Calculated properties

crystal	symmetry	system	functional	result	measured
Sc6GeSe5	C2/m	-	r2SCAN	shear modulus 51 GPa; elastic modulus (E) 126 GPa	-
β-GaS	P63/mmc	-	HSE06	computed band-gap energy 2.29 eV	band gap 2.53 eV
Zr3Hf4N8	C2/m	-	r2SCAN	lowest principal value of ρe-ph at room temperature from the r2SCAN functional 18.71 uOhm cm	-
PtHo	Pnma	-	r2SCAN	bulk modulus 117 GPa	-
SrGeTeO6	P312	-	HSE06	lattice thermal conductivity κa at room temperature (Boltzmann transport, HSE06 hybrid functional) 12.45 W/m·K; HSE06 phonon thermal conductivity in the b direction at room temperature from Boltzmann transport theory 12.45 W/m·K; lattice thermal cond. κ_latt ∥ c (T = 300 K, HSE06, Boltzmann eq.) 5.47 W/m·K; phonon mean free path at 50% cumulative lattice thermal conductivity at room temperature (BTE, HSE06) 36.6 nm; Tr(κL)/3 of the isotope-pure crystal at room temperature from the phonon Boltzmann equation with HSE06 10.31 W/m·K; 4-phonon scattering normalised by total scattering for heat-transporting modes at room temperature (phonon Boltzmann equation, HSE06 hybrid DFT) 5.2 %	-
Zn2BeO3	Imm2	(132) surface	r²SCAN+rVV10	surface energy σ 1.38 J m⁻²	-
Ti2CrO5	P-1	-	r²SCAN+U	bulk modulus 204 GPa	-
Rh2KAs2	I4/mmm	-	r²SCAN+rVV10	plasma energy along the a direction 4.08 eV; plasma frequency for light polarized along b 4.08 eV; plasma frequency for light polarized along c 1.57 eV; maximum directional plasma frequency ωp,max 4.08 eV	-
NdNaO2	I41/amd	-	PBEsol, with HSE06's band energies	percentage of n-type resistivity due to acoustic-phonon scattering, rounded to the nearest 5% 0.00 %; electron momentum relaxation time 21 fs; μe (best axis, full e–ph matrix elements) 89 cm2/V·s; absolute value of the Seebeck coefficient S at n = 10¹⁸ cm⁻³ (n-type, same model) 330 μV/K; conduction-band density-of-states mass from the HSE06 band structure 0.41 m_e; ab-plane electron mobility μe for tetragonal, trigonal or hexagonal symmetry 89 cm2/V·s	-
Hf2W3Re2	I4/mmm	-	r2SCAN	average volume per atom 16.8 Å3/atom	-
Cs2RuCl6 (cesium hexachlororuthenate(IV))	Fm-3m	-	r²SCAN+rVV10	mass per unit volume 3.72 g/cm3; formation energy ΔEcp relative to the most competing phases -99 meV/atom; atomization energy per atom 3.41 eV per atom	-
YSiH	Cmcm	-	r2SCAN	phonon mean-free-path at a normalised accumulated thermal conductivity of 0.5 at room temperature (Peierls–Boltzmann equation, r²SCAN) 47.9 nm; proportion of heat-carrying phonon scattering due to four-phonon interactions in an r2SCAN BTE calculation at room temperature 5.3 %	-
quaternary Heusler SnNiCoMn	F-43m	-	r2SCAN	maximum on-site magnetic moment 3.79 μ_B; μ0M 1.26 T; absolute DOS spin polarization at EF 40 %; lowest energy among non-FM spin configurations, referenced to FM 103 meV per magnetic atom	saturation moment per atom 1.2 μB (5 K, magnetisation isotherm to 50 kOe)
ZrHfO	P21/c	-	isotropic Eliashberg theory in r²SCAN	superconducting transition temperature from isotropic Eliashberg theory 0.0 K	-
Sc4SbS2	Cmcm	-	r²SCAN, with independent particles	imaginary part of the film's refractive index at 365 nm 1.71; film n at 365 nm 2.40	-
Al2TeSe2	I41md	-	AMSET without the carriers' screening of phonons (r²SCAN's bands fitted to HSE06's, with spin-orbit coupling)	μp at 900 K from AMSET 1 cm2/V·s; peak thermoelectric power factor (PF) for holes calculated with AMSET at 900 K 2.6 μW/(cm K²); AMSET thermopower at 900 K for 10¹⁹ cm⁻³ hole doping 564 μV/K; dimensionless figure of merit at 900 K, optimized over hole concentration, for an assumed phonon thermal conductivity 0.22; AMSET hole mobility along the second-best axis at 900 K 1 cm2/V·s; Fröhlich scattering rate for holes in the pristine material at 900 K 419.4 per ps	-